DFT results

MoSTe in R3m, +2.4% biaxial strain in the (0001) plane, other dimensions held by GW (G₀W₀@PBEsol) -> calculated smallest direct gap 1.559 eV
KLaSn2O6 in P4/mmm, -1.5% uniaxial strain along [001] by PBE+D3(BJ) -> electron effective mass 0.20 electron masses
chalcopyrite CuGaSe2 in I-42d, +1% uniaxial strain along [001] by HSE06 -> calculated band gap 1.4 eV; vs lab value: unstrained CuGaSe2 (I-42d): band gap = 1.68 eV (bulk)
lead hafnium titanium oxide Pb2HfTiO6 in Pmm2, +0.75% uniaxial deformation along [010] by PBE -> energy relative to the unstrained cell 0.390 meV/atom, uniaxial stress, positive in tension 1.286 GPa
Zn6SeS2Te3 in P31m by PET-OMat-S (machine-learned potential) -> shear modulus (Hill average) 22.51 GPa, Young's modulus (Hill average) 58.93 GPa, elastic constant C11 83.58 GPa, elastic constant C12 40.08 GPa, elastic constant C13 28.38 GPa, elastic constant C33 102.7 GPa
Ti4Pt3RuSi8 in Pm by PET-OMat-S (machine-learned potential) -> volume 16 Å³ per atom
Pd-Ni-Pb compound PdNiPb in P4/nmm by r2SCAN -> calculated band gap 0.0 eV
In6PAs4Sb in Pm, (001)-plane biaxial strain: +1% by PET-OMAD-S+D3(BJ) (machine-learned potential) -> volume 28 Å³ per atom
tin platinum selenide SnPt3Se8 in C2/m, (100)-plane biaxial strain: +2% by PBE+D3(BJ) -> longest distance from Se to its first shell of neighbours 2.736 Å, strain normal to the (100) plane -3.114 %
Cd4PTe2Br in Pmm2 by optB88-vdW (remark: doubtful: it includes the strain energy of another functional's geometry) -> formation energy -0.4 eV per atom
iron niobium sulfide FeNbS4 in P2/m by rev-vdW-DF2 -> volume 17 Å³ per atom
Ti-Co-Al compound TiCo2Al in P4/mmm, -1.5% uniaxial deformation along [001] by SevenNet-0 (machine-learned potential) -> energy relative to the unstrained cell 0.646 meV/atom, uniaxial stress, positive in tension -1.070 GPa
lanthanum chromium germanide LaCrGe3 in P6_3/mmc, +1.5% uniaxial deformation along [11-20] by PBEsol -> calculated band gap 0.0 eV; vs lab value: unstrained LaCrGe3 (hexagonal, P63/mmc): band gap = 0 eV (metallic, no gap)
strontium calcium hafnium oxide SrCaHf2O6 in Fm-3m by PBEsol -> bulk modulus 172 GPa
calcium chloride in Fm-3m by RPBE -> volume 27 Å³ per atom; vs lab value: CaCl2 (Pnnm): volume = 28.09 Å³/atom (diffraction)
In4AsP3 in P-43m by HSE06 -> calculated smallest direct gap 0.783 eV
NbTiSe3Te in P3m1, (0001)-plane biaxial strain: -1.5% by r2SCAN (remark: doubtful: the average over energy may be far from the value at the Fermi level itself, and can even change the other way) -> density of states within about 0.2 eV of the Fermi level 0.745 states/eV per atom
WVSe3Te, ultrathin sheet, at the lattice parameters of WMoSe3Te by PBE (remark: doubtful) -> work function 5.3 eV
W-Co-Ni compound W4CoNi in R-3m by PET-OMat-S (machine-learned potential) -> elastic constant C11 297.8 GPa, elastic constant C12 246.9 GPa, elastic constant C13 189.9 GPa, elastic constant C33 261.1 GPa, elastic constant C44 5.62 GPa
CsTlCl3 in Fm-3m, -2% biaxial strain in the (001) plane by PBE -> hole mass (harmonic mean over directions) 0.535 m_e
Ca-Mg compound Ca3Mg2 in P4/mbm by SevenNet-l3i5 (machine-learned potential) (remark: doubtful: it relaxed to a cell whose proportions differ from the given one's by over 8%) -> formation energy 0.0 eV per atom
Co-Ag-Ni compound Co6AgNi in P-6m2 by LDA (VWN) -> magnetic moment 1.3 μB per atom
barium lead tin oxide BaPbSn2O6 in Amm2, (001)-plane biaxial strain: -1.6% by vdW-DF-C09 -> energy relative to the unstrained cell 6.783 meV/atom, mean in-plane stress, positive in tension -4.894 GPa
sphalerite zinc selenide, (001)-plane biaxial strain: -4.5% by PBE -> lowest optical phonon at the zone centre (negative if imaginary) 205.0 cm⁻¹
cesium copper iodide CsCuI3 in P6_3/mmc by MACE-MPA-0 (machine-learned potential) -> volume 40 Å³ per atom
ZrHf3O8 in C222 by PBEsol -> formation energy -3.6 eV per atom
ordered Sn0.5Si0.5O2 in F-43m, at 5 GPa by PET-OMat-S (machine-learned potential) -> lowest optical phonon at the zone centre (negative if imaginary) -168.7 cm⁻¹
KAgO2 in Cmcm by GLLB-SC -> calculated smallest direct gap 2.824 eV
SnGeSi2O8 in P2/m, +3% uniaxial strain along [010] by PBE -> lowest optical phonon at the zone centre (negative if imaginary) 144.8 cm⁻¹, mean electronic relative permittivity 4.173, long-wavelength refractive index (mean over directions) 2.043
lead silicide PbSi5 in P3m1 by MS2 -> volume 23 Å³ per atom
Ga2PAs in Pmn21, -1% biaxial strain in the (001) plane by GW (G₀W₀@PBE) -> calculated smallest direct gap 1.871 eV; vs lab value: GaP0.5As0.5 (alloy, F-43m): smallest direct gap = 2.04 eV (polycrystal, 1e+17 carriers per cm³, 300 K, electroreflectance)
ordered Sn0.2Si0.8C in Cm by GFN1-xTB (tight binding) -> lowest optical phonon at the zone centre (negative if imaginary) 135.4 cm⁻¹